Simulation summary

When AgCu2Al(110) (P4mm) (4.3 Å thick film) is calculated with SevenNet-0 (machine-learned potential) (remark: doubtful: the cells may differ in a second way, such as a distortion that only some of them made, so their differences needn't come from the stated change), the surface energy is 0.94 J/m².

When a Ge-on-Si substitution in TiNb2Si2 (P4/mbm) (1-in-12 replacement) is calculated with PET-OMat-S (machine-learned potential), the substitution energy is 0.53 eV.

We ran PBEsol on Sn substituting for Ga in Sr3Ir4Ga4 (I-42m) (1 in 12) and found that its substitution energy is 0.16 eV.

When NdPdGe2 (Cmcm) is calculated with PBEsol (remark: doubtful: the run may have ended in a false, metastable or unconverged electronic or spin state), the formation energy is -0.78 eV per atom.

We ran evGW@r2SCAN on Cd substituting for Zn in Cu2ZnO4 (I41/amd) (1 in 4) (remark: not the ground state; doubtful) and found that its calculated widest gap near the Fermi level is 2.079 eV and its calculated gap between filled and empty levels is 2.079 eV.

We ran PBEsol on In3Ga4P7 (R3m) and found that its bulk modulus is 75 GPa.

We ran vdW-DF-cx on a (100) film of ScAu8Ag2 (about 14 Å thick (on the ordered crystal's own axes), with Cu for the outermost Ag) and found that its work function is 4.60 eV.

When Ga7HgP4As4 (P1) (middle pair) is calculated with LDA (remark: doubtful: it includes the strain energy of another functional's geometry), the interaction energy of the pair (negative for attraction) is 0.034 eV.

When an Ir-on-Si substitution in YSi2 (yttrium disilicide) (P6/mmm) (6.25% Ir substitution) is calculated with r2SCAN-L, the density of states within about 0.4 eV of the Fermi level is 0.407 states/eV per atom.

We ran r²SCAN on the (100) surface of ScCo4Sn2Ge4 (I-42m) (9.7 Å film) and found that its surface energy is 1.49 J/m².

We ran HSE06 on Cs2CrF6 (Fm-3m) and found that its largest spin moment on one atom is 1.982 μB.

We ran BEEF-vdW on YSc4AlN6 (Pmmm) and found that its calculated widest gap near the Fermi level is 0.282 eV and its calculated gap between filled and empty levels is 0.282 eV.

When Rb2PdCl3I(110) (Amm2) (4.1 Å thick film) is calculated with sX-LDA, the ionization energy is 6.55 eV.

When BiInF6 (R-3) is calculated with r²SCAN (remark: doubtful: it includes the strain energy of another functional's geometry), the formation energy is -2.66 eV per atom.

When the (010) surface of Mg2HgS3 (Fdd2) (6.1 Å film) is calculated with SCAN+rVV10 (remark: doubtful: it includes the strain energy of another functional's geometry), the surface energy is 0.57 J/m².

We ran r2SCAN+D3(BJ) on the (001) surface of SrMgGe (Pnma) (16.9 Å film) and found that its electron affinity is 2.04 eV.

We ran r²SCAN on InAl3PAs3(11-20) (P3m1) (4.0 Å thick film) and found that its calculated band gap is 2.28 eV.

When Zn4SeS3 (Cm) is calculated with PET-OMat-S (machine-learned potential), the volume is 21.0 Å³ per atom.

We ran SevenNet-0 (machine-learned potential) on Cu substituting for Au in Ba2AuS3 (C2/m) (1 in 5) and found that its substitution energy is 0.01 eV.

We ran r²SCAN on Ti2TaIr (P4/mmm) and found that its formation energy is -0.55 eV per atom.

When an Y-on-Sr substitution (site 1 of 2) in Sr3SbO6 (R-3) (1-in-12 replacement) is calculated with r²SCAN, the substitution energy is -4.94 eV.

We ran optB88-vdW on a Co-on-Cu substitution in Mg4La2PtCu (Amm2) (1-in-4 replacement) and found that its density of states within about 0.4 eV of the Fermi level is 0.602 states/eV per atom.

As measured, undoped Ba5Nb4O15 (P-3m1) has a band gap of 3.59 eV (powder, UV-vis diffuse reflectance). We ran PBEsol on a Zr-on-Nb substitution (3-fold site) in hexagonal perovskite Ba5Nb4O15 (1-in-4 replacement) and found that its calculated widest gap near the Fermi level is 2.473 eV and its calculated gap between filled and empty levels is 0.000 eV.

We ran HSEsol on Zr4Ru(100) (I4/m) (11.7 Å thick film) and found that its density of states within about 0.2 eV of the Fermi level is 0.840 states/eV per atom.